Computed values

| compound | symmetry | theory | volume [Å³/atom] | observed |
|---|---|---|---|---|
| Ca₂CuAlSi₂ | Pmmn, orthorhombic | PBE | 21.2 | - |
| LiTi₂C | P6₃/mmc, hexagonal | r²SCAN | 15.4 | - |
| CsCuO | I4/mmm | r²SCAN | 24.5 | CsCuO (Ama2): volume 25.60 Å³/atom (diffraction) |
| Sr₂Mn₂BiAs₃ | Pm, monoclinic | r²SCAN | 25.1 | - |
| AgInP₂Se₆ | P-31c, trigonal | r2SCAN+rVV10 | 24.5 | volume 24.26 Å³/atom (diffraction) |
| 2H-WSe2 | P63/mmc | r2SCAN+rVV10 | 20.7 | volume 20.15 Å³/atom (diffraction) |
| Th₂MnAl₄ | Cmcm, orthorhombic | r²SCAN | 22.3 | - |
| BrCl (bromine chloride) | C2/m, monoclinic | r2SCAN+rVV10 | 33.1 | - |
| SnCl₂ (tin(II) chloride) | R-3, rhombohedral | r2SCAN+rVV10 | 36.4 | SnCl2 (Pnma): volume 26.49 Å³/atom (diffraction) |
| Na₂PdBr₆ | C2/m, monoclinic | r2SCAN+rVV10 | 28.6 | - |
| HfRhSi | Pnma | r²SCAN | 15.6 | - |
| FeVO₄ (iron(III) vanadate) | F-43m, cubic | HSE06 | 22.7 | FeVO4 (Cmcm): volume 11.86 Å³/atom (diffraction) |
| La₂MgNiO₆ | R-3, rhombohedral | PBE | 11.7 | - |
| K₂LiAlH₆ | R-3m, rhombohedral | r²SCAN | 12.1 | - |
| Ac2NiTcO6 | P4/mbm | r2SCAN+U | 12.9 | - |
| Tl₃CoF₆ | C2/m, monoclinic | r2SCAN+U | 18.0 | - |